DFT results

formula & symmetry & system & theory & remark & result & observed \\
\hline
Hf$_{3}$TiSe$_{4}$Te$_{4}$ & P3m1, trigonal & As substituting for Se (site 3 of 4), site fraction 1/12 & rVV10 & - & substitutional energy 1.49 eV & - \\
La$_{2}$Pt$_{3}$As & Fmmm, orthorhombic & Zn substituting for As, site fraction 1/6 & vdW-DF2 & doubtful: it includes the strain energy of another functional's geometry & substitutional energy 0.62 eV & - \\
InGa$_{4}$As$_{4}$Sb & Cm, monoclinic & (010) face, 6.2 Å thick layer & PBEsol & - & ionization energy 4.88 eV & - \\
scheelite-type calcium molybdenum oxide & - & Pd substituting for Ca, site fraction 1/4 & DD-RSH-CAM & - & calculated largest energy gap near the Fermi level 5.568 eV; calculated occupied-unoccupied gap 5.568 eV; net spin magnetisation per cell 2 μ_B; largest local magnetic moment (spin contribution) 1.557 μ_B & undoped CaMoO4 (I41/a): band gap 4.76 eV (single crystal, optical absorption edge) \\
zirconium disilicide & C2/c, monoclinic & In substituting for Si (next to 4 Si and 4 Zr), site fraction 1/20 & r2SCAN+rVV10+SOC & doubtful: it includes the strain energy of another functional's geometry & substitutional energy 0.57 eV & - \\
Co$_{5}$Se$_{8}$ & F-43m, cubic & (001) face, 14.5 Å thick layer & r2SCAN-L & - & electronic DOS in a window of about ±0.2 eV centered on the Fermi energy 0.574 states/eV per atom & - \\
Ba2SrSn2Sb4 & C2/m & (010) surface, 5.3 Å film & r²SCAN & - & E$_{vac}$ − E$_{CBM}$ 3.06 eV & - \\
TiCuAl$_{6}$ & P4/mmm, tetragonal & neutral B in an interstitial position, 32-atom simulation cell, with respect to the elemental phases & r²SCAN & - & defect formation energy 0.72 eV & - \\
AuCu$_{2}$In & I-4m2, tetragonal & neutral Au vacancy defect, 36-atom simulation cell, with respect to the elemental phases & HSE06 & doubtful: it includes the strain energy of another functional's geometry & defect formation energy 1.13 eV & - \\
MgCuAgI$_{4}$ & I-4, tetragonal & - & PBEsol & - & ⟨ε$_{∞}$⟩ 4.858; directionally averaged long-wavelength refractive index 2.204 & - \\
Ba$_{4}$Pd$_{2}$TeS & Imma, orthorhombic & - & PET-OMAD-S+D3(BJ) (machine-learned potential) & - & atomic volume 33.8 Å^3/atom & - \\
TiPdNiSn & F-43m, cubic & (110) face, 6.6 Å thick layer & r2SCAN-L & - & work function φ 4.39 eV & - \\